Simulation summary

tetragonal LiKTe (P4/nmm, no. 129) by HSE06 → calculated E$_{gap}$ 3.37 eV
tetragonal CuCsF$_{3}$ (I4/mcm, no. 140) by HSE06 → magnetic moment 0.00 Bohr magnetons per atom
CuVSe2 (I-42d) by r2SCAN → maximum on-site magnetic moment 1.89 Bohr magnetons, magnetisation μ$_{0M}$ 0.27 T, energy by which FM order is favored over the best competing order 37 meV per magnetic atom
RbTiO2F (Pmm2) by r2SCAN → elastic shear modulus 32 GPa, Young's modulus E 80 GPa
hexagonal Zn$_{3}$Sr$_{4}$F$_{14}$ (P$\bar{6}$2m, no. 189) by a Pourbaix diagram (r2SCAN, with tabulated energies of ions and oxides) → max. atomic fraction in aqueous or gaseous species (O and H not counted, pH = 5 to 9, E = 0.6 to 1 V) 100 %, volume of O-bearing solid decomposition products relative to the original material where it is least stable (pH 5 to 9, 0.6 to 1 V) 0.3, worst-case driving force for decomposition in water (5 ≤ pH ≤ 9, 0.6 to 1 V) 0.26 eV atom⁻¹, maximum log₁₀ solubility (mol/kg) for pH 5–9 and potentials from 0.6 to 1 V 0.00
monoclinic NaRh$_{2}$O$_{4}$H (P2$_{1}$/m, no. 11) by r2SCAN → volume 10.0 A^3/atom
monoclinic CaTl$_{4}$Rb$_{4}$O$_{5}$ (C2/m, no. 12) by r2SCAN+rVV10 → magnetic moment 0.00 Bohr magnetons per atom
hexagonal AgRbSe (P6$_{3}$/mmc, no. 194) by r2SCAN → high-frequency dielectric constant ε$_{∞}$ (r2SCAN) 6.44